DFT results

compound	space group	system	functional	result	experiment
LiInGa$_{4}$Se$_{8}$	P$\bar{4}$2m	-	PET-OMAD-S (machine-learned potential)	elastic stiffness constant C$_{44}$ 16.72 GPa; ν (Hill average) 0.275; aggregate compressional wave velocity V$_{P}$ 3.343 km/s; polycrystalline transverse sound velocity 1.863 km/s; Debye characteristic temperature from elastic data 212.4 K	-
C$_{3}$H$_{3}$BrO$_{2}$	Cmc2$_{1}$	at p = 2 GPa	OFR2	theoretical band gap 2.93 eV	-
gallium arsenide (GaAs)	P6$_{3}$/mmc	-	BLYP	average volume per atom 22.1 Å³ per atom	GaAs (F-43m): volume = 22.59 Å³/atom (diffraction)
Sr4AuAg3	Pmm2	on the lattice of Sr4AuZn3	PBEsol	Debye characteristic temperature from elastic data 176.7 K	-